Calculated properties

Formula	Symmetry	System	lab value	Functional	Magnetic moment [Bohr magnetons per atom]
hexagonal VPt3	P6_3/mmc	opposite spins on successive (0001) layers	VPt3 (Pm-3m): saturation moment per atom 0.025 μB (4.2 K, high-field magnetization to 150 kOe)	PBEsol+SOC	0.00